Simulation summary

crystal & space group & case & measured & theory & remark & ionization potential [eV] \\
\hline
ordered W$_{0.5}$Mo$_{0.5}$S$_2$ & C2/m, No. 12 & 2D slab, 1-layer & - & PBE+D3(BJ) & - & 5.80 \\
ordered Hf$_{0.5}$Zr$_{0.5}$O$_2$ (010) surface & Pc, No. 7 & 5.2-Å-thick slab & - & GGA-PBE & - & 7.29 \\
ordered Sb$_2$Se$_{1.5}$S$_{1.5}$ & - & 2D slab & - & GGA-PBE & doubtful & 5.35 \\
PtSSe & - & 2D slab & - & LDA+SOC & doubtful & 5.71 \\
BN & - & (110) surface slab, thickness ≈ 8 Å, Al substituted for the outermost B & - & LAK & - & 2.85 \\
PtSnSSe$_3$ & C2/m, No. 12 & 2D slab, 1-layer & - & rev-vdW-DF2 & doubtful & 5.52 \\
B3 AlP (110) surface & - & 5.8-Å-thick slab & - & PBE+D3 & - & 5.35 \\
WS$_2$ & P6$_3$/mmc, No. 194 & 2D slab, layer count 2 & WS2 (R3m): ionisation energy = 5.74 eV (film, 1 layer) & GGA-PBE & - & 5.12 \\
ZrOSe (100) surface & P4/nmm, No. 129 & 3.6-Å-thick slab & - & r²SCAN & - & 5.91 \\
ordered CdSe$_{0.25}$Te$_{0.75}$ (010) surface & Cm, No. 8 & 11.5-Å-thick slab & - & r²SCAN+D3(BJ) & - & 5.71 \\
cubic CdS (110) surface & F-43m, No. 216 & 14.4-Å-thick slab & CdS (phase not stated): ionisation energy = 6.7 eV (single crystal, (110) face, 1x1 surface) & HSE06@PBE & - & 6.62 \\
AlGaAsSb (11-20) surface & R3m, No. 160 & 8.3-Å-thick slab & - & PBE+D3(BJ) & - & 4.88 \\
PtSn$_2$S$_4$Se$_2$ & C2/m, No. 12 & 2D slab, layer count 2 & - & r²SCAN+D3(BJ) & - & 6.39 \\
low quartz (SiO$_2$) & - & (0001) facet, 5.5-Å-thick slab & SiO2 (amorphous): ionisation energy = 9.4 eV & r²SCAN & - & 8.63 \\
ordered ZnS$_{0.25}$Se$_{0.75}$ (11-20) surface & R3m, No. 160 & 3.9-Å-thick slab & - & GGA-PBEsol & - & 5.86 \\
Ga$_4$CdAs$_4$S (11-20) surface & R3m, No. 160 & 8.0-Å-thick slab & - & GGA-PBEsol & - & 5.16 \\